DFT results

monoclinic SrGaAlSiO6 (space group P2_1/c, no. 14)
functional: r2SCAN meta-GGA
B0: 145 GPa

(0001) trigonal Nb2Ag2Hg7Pb5S4 surface (space group P-3m1, no. 164), a different cut
functional: r2SCAN meta-GGA
surface energy: 0.36 J/m2

monoclinic AgZn2AlSe3S (space group Cm, no. 8), carriers: holes
functional: HSE06 with spin-orbit coupling where it matters, at 300 K
m*_DOS,h (HSE06): 0.85 m₀

cubic K2LaSb3O10 (space group P23, no. 195), ion: O, by: vacancy, directions: 1
functional: r2SCAN+U (on a learned potential's structures, which DFT didn't relax again where its forces were small, with any size correction from that potential's own relaxations)
diffusion barrier of oxygen vacancies along the easiest route: 3.17 eV

(111) monoclinic PdThSe2 surface (space group P2_1/c, no. 14)
functional: r2SCAN meta-GGA
surface energy: 0.66 J/m2

KMg12O10F5 (space group P4/mmm)
functional: r2SCAN meta-GGA
rigidity modulus: 91 GPa
Young's modulus (Y): 221 GPa

tetragonal CaY4N4 (space group I4/m, no. 87), isolated O solute atom
functional: r2SCAN meta-GGA
solution energy of O on the N site: -6.81 eV
E_sol(O_N) at the solubility limit: 0.13 eV
volume change per O atom substituting for N: -1.9 Å³

(10-11) trigonal K2MgNiSi2O7 surface (space group P312, no. 149)
functional: r2SCAN+U
surface energy: 0.82 J/m2

(001) triclinic Hf7WO16 surface (space group P1, no. 1)
functional: r2SCAN meta-GGA
remark: may be polar
surface energy: 1.53 J/m2

(311) cubic Pd6Ga2B surface (space group Fm-3m, no. 225)
functional: DFT (PBEsol)
vacuum work function: 4.72 eV

triclinic Cu2V6O15 (space group P-1, no. 2)
functional: r2SCAN meta-GGA
remark: the magnetic order is undecided
net spin moment: 0.03 μB/atom

Sc6Se5S (space group C2/m)
functional: r2SCAN meta-GGA
ΔHf: -1.88 eV/atom

(105) tetragonal TlCu2Se2 surface (space group I4/mmm, no. 139)
functional: r2SCAN meta-GGA
vacuum work function: 4.66 eV

calcium-ferrite-type CaGa2O4 (space group Pnma, no. 62), ion: Mn2+
functional: a hybrid's calculation of manganese's light (HSE06 ΔSCF on r2SCAN+U's structure, scaled to measurement)
remark: relaxed in a mixed state, so perhaps too high
Mn²⁺ emission energy: 1.41 eV

trigonal Al13SbP10S3 (space group P3, no. 143)
functional: r2SCAN+rVV10
net spin moment: 0.00 μB/atom

Ca5Mg4(AsO4)6 (space group I4122)
functional: r2SCAN meta-GGA
mass per unit volume: 3.99 g/cc
energy relative to competing phases: -25 meV/atom
atomization energy per atom: 5.04 eV/atom

HfTiRh2 (space group I4/mmm), (100) surface
functional: r2SCAN meta-GGA
vacuum work function: 4.17 eV

triclinic Hf5Sn7O24 (space group P1, no. 1)
functional: r2SCAN+rVV10
volume: 11.9 A^3/atom

PdZr2S4 (space group C2/m)
functional: r2SCAN meta-GGA
ΔHf: -1.55 eV/atom

CaZr(AsO4)(PO4) (space group I-4m2)
functional: r2SCAN meta-GGA
ΔHf: -2.73 eV/atom

tetragonal LiGdMg14Se16 (space group I4/mmm, no. 139)
functional: HSEsol
volume: 20.5 A^3/atom

triclinic Mg3Zn15Ge2F40 (space group P1, no. 1)
functional: r2SCAN meta-GGA
B0: 95 GPa

trigonal Tl2Zr6N5 (space group P-3m1, no. 164)
functional: r2SCAN meta-GGA
ΔHf: -1.40 eV/atom

tetragonal Ti2NbN3 (space group P4/nmm, no. 129)
functional: r2SCAN meta-GGA
net spin moment: 0.00 μB/atom

La2TiRuO6 (space group P21/c)
functional: r2SCAN meta-GGA
volume: 12.4 A^3/atom

W2Tc3 (space group P42/mnm)
functional: r2SCAN meta-GGA
ΔHf: 0.05 eV/atom

(11-24) hexagonal LaNiSnH2 surface (space group P6_3/mmc, no. 194), without spin polarization
functional: r2SCAN meta-GGA
surface energy: 1.11 J/m2

Ba5SrMg2Si4O16 (space group C2)
functional: r2SCAN meta-GGA
ion-clamped dielectric constant (r²SCAN): 3.22

orthorhombic K2SrBr4 (space group Pbam, no. 55)
functional: r2SCAN meta-GGA
mass per unit volume: 3.13 g/cc
energy relative to competing phases: 0 meV/atom
atomization energy per atom: 3.44 eV/atom

orthorhombic stannic selenide (space group Pna2_1, no. 33)
functional: r2SCAN meta-GGA
B0: 14 GPa

trigonal Ni2In2Ge (space group P-3m1, no. 164)
functional: r2SCAN meta-GGA
mass per unit volume: 8.58 g/cc
energy relative to competing phases: 59 meV/atom
atomization energy per atom: 3.75 eV/atom
Fermi-level density of states: 0.33 per eV per atom

(110) tetragonal BeNb4S4 surface (space group I4/mcm, no. 140)
functional: r2SCAN meta-GGA
vacuum work function: 5.46 eV